Computed values

| formula | space group | functional | cell volume per atom [Å3/atom] | experimental value |
|---|---|---|---|---|
| rock-salt lead telluride | Fm-3m | DFT (r2SCAN) | 34.9 | volume 29.18 Å³/atom (diffraction) |
| Zn2FeAl3O8 | R-3m | r²SCAN+U | 9.8 | - |
| Ni2FeOF5 | I4_1md | r²SCAN+U | 11.1 | - |
| ZrBr2 (zirconium dibromide) | P6_3/mmc | r²SCAN+rVV10 | 24.9 | - |
| Mn2GeSiTe6 | P31m | DFT (r2SCAN) | 30.0 | - |
| MnPd2Be | P4/mmm | DFT (r2SCAN) | 12.9 | - |
| Ba(NH2)2 | C2/m | DFT (r2SCAN) | 12.3 | - |
| KNbF5 | C2/c | DFT (r2SCAN) | 19.3 | - |